Computed values

Mg₂SiGeN₄ (Pc, No. 7) | PET-MAD-S 1.6 (machine-learned potential) | formation energy -1.1 eV per atom
Y2SiMoO8 (I-4), +2.4% biaxial strain in the (001) plane | DFT (PBEsol) (remark: without LO-TO splitting) | highest zone-center phonon frequency 856 cm⁻¹
ordered Ge₀.₅Sn₀.₅O₂ (P2₁/c, No. 14) | r2SCAN+D3(BJ)-ATM | volume 11 Å³ per atom
AuAgCl6 (P312), +2.25% shear strain between [0001] and [1-100] | HSE06 hybrid DFT | calculated smallest direct gap 0.928 eV
ordered CdSe₀.₅Te₀.₅ (P4/nmm, No. 129) | r2SCAN meta-GGA | formation energy -0.5 eV per atom
zirconium tungsten carbide Zr₂W₂C₃ (Imm2, No. 44) | DFT (PBEsol) (remark: without LO-TO splitting) | highest zone-center phonon frequency 740 cm⁻¹
NbTa2 (Fd-3m) | vdW-DF3-opt2 | density of states within about 0.4 eV of the Fermi level 1.099 states/eV per atom
HfTiNbN3 (I4mm) | DFT (PBEsol) | formation energy -1.7 eV per atom
Li2BaCaAs2 (P-3m1) | MACE-MPA-0 (machine-learned potential) | volume 24 Å³ per atom
lead titanium niobium oxide Pb₂TiNbO₆ (P4/mmm, No. 123), +2% biaxial strain in the (001) plane, other dimensions held | HSE06 hybrid DFT | calculated band gap 0.0 eV
hexagonal magnesium boron nitride, at 4 GPa | HSE06 hybrid DFT | lattice constant a 3.486 Å | lattice constant c 15.88 Å | density 2.499 g/cm³ | mean distance to the nearest neighbour 1.722 Å | shortest distance from Mg to its first shell of neighbours 2.013 Å | longest distance from Mg to its first shell of neighbours 2.107 Å [experimental value: Mg3BN3 (P63/mmc) at ambient pressure: a = 3.545, c = 16.035 Å (diffraction); Mg3BN3 (hexagonal, Mg3BN3(I), low-pressure phase, P63/mmc): density 2.4 g/cm³ (calculated from lattice parameters)]
titanium cobalt phosphide Ti₂CoP (Amm2, No. 38) | r2SCAN meta-GGA | formation energy -0.8 eV per atom